DFT results

WMoS3Se in No. 156, antimony-on-molybdenum substitution (Sb(Mo)), on 1 of 4 sublattice sites
functional: PBE+D3(BJ)
calculated gap between filled and empty levels: 0.000 eV

RbLiSe in P4/nmm, Pt substituting for Li, 1 in 8
functional: GGA-PBEsol
net spin moment of the cell: 1 μB
largest spin moment on one atom: 0.432 μB

CaHBr in P4/nmm, sheet, 2 layers
functional: r2SCAN+D4
electron affinity: 2.49 eV

Ni2InBi in No. 31
functional: PET-OMat-S (machine-learned potential)
shear modulus (Hill average): 28.47 GPa
Young's modulus (Hill average): 77.55 GPa
Poisson's ratio (Hill average): 0.362
longitudinal speed of sound in a polycrystal: 3.570 km/s
transverse speed of sound in a polycrystal: 1.661 km/s
elastic Debye temperature: 213.5 K

rock-salt LiCl in No. 225
functional: HSE06 hybrid DFT
calculated band gap: 7.75 eV
lab value: band gap = 9.5 eV (NaCl structure, approximate value)

TiVSi4 in No. 22
functional: GGA-PBEsol
volume: 13.2 Å³/atom

B2 TiRu
functional: LAK
density of states within about 0.4 eV of the Fermi level: 0.225 states/eV per atom

CdZnS2 in No. 160, gallium-on-zinc substitution (Ga(Zn)) (site 2 of 2), on 1 of 8 sublattice sites
functional: MACE-MPA-0 (machine-learned potential)
substitution energy: 0.68 eV

rock-salt SnSe, (110) surface, 8.4 Å thick film
functional: rev-vdW-DF2
ionization energy: 4.70 eV
lab value: SnSe (orthorhombic (GeS-type, Pnma)): ionisation energy = 4.92 eV ((100) face, XPS secondary cut-off)

MnCoF4 in Cmm2, neutral Mn-on-Co antisite, 24-atom cell
functional: GGA-PBE
calculated widest gap near the Fermi level: 0.784 eV

CuAl3 in No. 123, (110) surface, 5.9 Å thick film
functional: GGA-PBEsol
work function: 4.55 eV

GaAlO3 in No. 160, isolated sheet, layer count 2
functional: rev-vdW-DF2
remark: doubtful
work function: 8.57 eV

perovskite KMgF3, neutral magnesium vacancy (V(Mg)), 40-atom host supercell
functional: GGA-PBEsol
net spin moment of the cell: 2 μB
largest spin moment on one atom: 0.161 μB

In2GaPAs2 in No. 156
functional: MACE-MPA-0 (machine-learned potential)
shear modulus (Hill average): 24.91 GPa
Young's modulus (Hill average): 65.39 GPa
elastic constant C11: 97.67 GPa
elastic constant C12: 39.98 GPa
elastic constant C13: 34.28 GPa
elastic constant C33: 111.2 GPa

zinc-blende CdSe, (110) surface, 12.9 Å thick film
functional: MS2
electron affinity: 4.36 eV
lab value: CdSe (hexagonal, P63mc): electron affinity = 4.95 eV

In2GaAlO6 in No. 187
functional: HSE06@PBE
calculated widest gap near the Fermi level: 3.170 eV
calculated gap between filled and empty levels: 3.170 eV

θ-TaN in No. 187, (11-20) surface, 7.3 Å thick film
functional: GGA-PBE
remark: doubtful: it includes the strain energy of another functional's geometry
surface energy: 3.40 J/m2

eta carbide (Fe2C)
functional: GGA-PBEsol
density of states within about 0.2 eV of the Fermi level: 0.817 states/eV per atom
spin polarisation near the Fermi level: -51.12 %
largest spin moment on one atom: 1.540 μB

NaTaO3 in R3c
functional: GGA-PBE
remark: doubtful: it includes the strain energy of another functional's geometry
energy of formation: -2.62 eV/atom
lab value: NaTaO3 (orthorhombic perovskite, Pnma): formation enthalpy = -2.856 eV/atom (powder, 298 K, oxide melt solution calorimetry with thermochemical cycle)

Cd3HgSeTe3 in No. 8
functional: GGA-PBE
volume: 34.8 Å³/atom

GaSBr in No. 59, isolated sheet, layer count 2
functional: r2SCAN meta-GGA
ionization energy: 6.73 eV

6R-CaSi2 in R-3m, (11-20) surface, 5.8 Å film
functional: GGA-PBE
density of states within about 0.2 eV of the Fermi level: 0.445 states/eV per atom

CsPbBrCl2 in No. 31
functional: r2SCAN0
calculated band gap: 4.96 eV
lab value: CsPbBrCl2 (alloy, Pnma): band gap = 2.88 eV

IrRh2Al3 in No. 65, neutral aluminum on the iridium site (Al(Ir)), 24-atom host supercell
functional: DFT-LDA
mean outward shift of the defect site's first shell of neighbours: 0.072 Å
largest shift of a host atom: 0.093 Å